Comparing methods with experiment: volume

### Rb2U2O7 (P21/c)
| source | value | notes |
|---|---|---|
| DFT-r2SCAN | 17.87 Å³/atom | calculated |
| experiment | 17.53 Å³/atom | diffraction |

### spinel CdCr2S4
| source | value | notes |
|---|---|---|
| r2SCAN0 | 19.36 Å³/atom | calculated |
| MACE-MPA-0 (machine-learned potential) | 19.65 Å³/atom | calculated |
| DFT-PBEsol | 18.69 Å³/atom | calculated |
| DFT-r2SCAN | 19.42 Å³/atom | calculated |
| optB86b-vdW | 19.17 Å³/atom | calculated |
| PBE0 | 19.39 Å³/atom | calculated |
| DFT (LDA) | 17.95 Å³/atom | calculated |
| vdW-DF-cx | 18.93 Å³/atom | calculated |
| experiment | 19.05 Å³/atom | diffraction |

### C6H10Br4FeN2 (P21/m)
| source | value | notes |
|---|---|---|
| r2SCAN+rVV10 | 13.17 Å³/atom | calculated |
| experiment | 14.25 Å³/atom | 294 K, diffraction |

### SrGa2Te4 (Cccm)
| source | value | notes |
|---|---|---|
| DFT-PBEsol | 31.87 Å³/atom | calculated |
| r2SCAN+SOC | 33.81 Å³/atom | calculated |
| DFT (LDA) | 30.88 Å³/atom | calculated |
| MACE-MPA-0 (machine-learned potential) | 34.28 Å³/atom | calculated |
| DFT-HSE06 | 33.63 Å³/atom | calculated |
| vdW-DF3-opt2 | 32.56 Å³/atom | calculated |
| HSEsol | 32.15 Å³/atom | calculated |
| DFT-r2SCAN | 33.78 Å³/atom | calculated |
| experiment | 32.54 Å³/atom | diffraction |

### C10H8Cl2CuN2 (P-1)
| source | value | notes |
|---|---|---|
| r2SCAN+rVV10 | 10.68 Å³/atom | calculated |
| experiment | 11.06 Å³/atom | 120 K, diffraction |

### Heusler Fe2VSi
| source | value | notes |
|---|---|---|
| DFT-r2SCAN | 11.15 Å³/atom | calculated |
| PET-OMat-S (machine-learned potential) | 11.13 Å³/atom | calculated |
| DFT-PBEsol | 10.74 Å³/atom | calculated |
| DFT-PBE | 11.17 Å³/atom | calculated |
| SCAN | 10.8 Å³/atom | calculated |
| DFT (LDA) | 10.48 Å³/atom | calculated |
| WC | 10.89 Å³/atom | calculated |
| experiment | 11.15 Å³/atom | diffraction |

### K3NaOs2O9 (P63/mmc)
| source | value | notes |
|---|---|---|
| DFT-r2SCAN | 14.73 Å³/atom | calculated |
| experiment | 14.87 Å³/atom | 293 K, diffraction |

### C10H10Br2Cl4N2O2U (C2/m)
| source | value | notes |
|---|---|---|
| r2SCAN+rVV10 | 14.46 Å³/atom | calculated |
| experiment | 15.11 Å³/atom | 293 K, diffraction |